Simulation summary

PdCoO2 delafossite, +1.5% strain applied along the [1-100] axis by MACE-MPA-0 (machine-learned potential) (remark: without LO-TO splitting) -> ω_max(Γ) 518 1/cm [lab value: unstrained PdCoO2 (delafossite, R-3m): highest zone-centre phonon 730 cm⁻¹ (single crystal)]
hexagonal LaPtTe (P-6m2) by PBEsol (remark: without LO-TO splitting) -> ω_max(Γ) 183 1/cm
orthorhombic ordered Mg0.5Hg0.5O (Pmmn) by PET-OMAD-S (machine-learned potential) (remark: without LO-TO splitting) -> ω_max(Γ) 568 1/cm
Cs2KCuF6 double perovskite, under biaxial strain of -1.6% in the (111) plane by HSE06 (remark: without LO-TO splitting) -> ω_max(Γ) 499 1/cm
cubic Rh2CuAl (Fm-3m) by HSE06 (remark: without LO-TO splitting) -> ω_max(Γ) 301 1/cm
Ba2Ag2Al (Immm), on the lattice of Sr2Ag2Al by PET-OMAD-S (machine-learned potential) (remark: without LO-TO splitting) -> ω_max(Γ) 255 1/cm
orthorhombic Cu2HgZrSe2Te2 (Fmm2), under biaxial strain of +2% in the (100) plane by PET-OMat-S (machine-learned potential) (remark: without LO-TO splitting) -> ω_max(Γ) 237 1/cm
γ-gallium monoselenide (R3m) by LDA (remark: without LO-TO splitting) -> ω_max(Γ) 309 1/cm [lab value: highest zone-centre phonon 307.4 cm⁻¹ (γ, single crystal, 298 K, A1 mode, Raman scattering)]
monoclinic CaSnCl4 (C2/m) by rVV10 (remark: without LO-TO splitting) -> ω_max(Γ) 240 1/cm
triclinic BaBr3 (P-1) by PBEsol (remark: without LO-TO splitting) -> ω_max(Γ) 220 1/cm
rhombohedral NaSbSe2 (R-3m) by PET-OMat-S (machine-learned potential) (remark: without LO-TO splitting) -> ω_max(Γ) 181 1/cm
cubic NaIr2 (Fd-3m) by HISS (remark: without LO-TO splitting) -> ω_max(Γ) 255 1/cm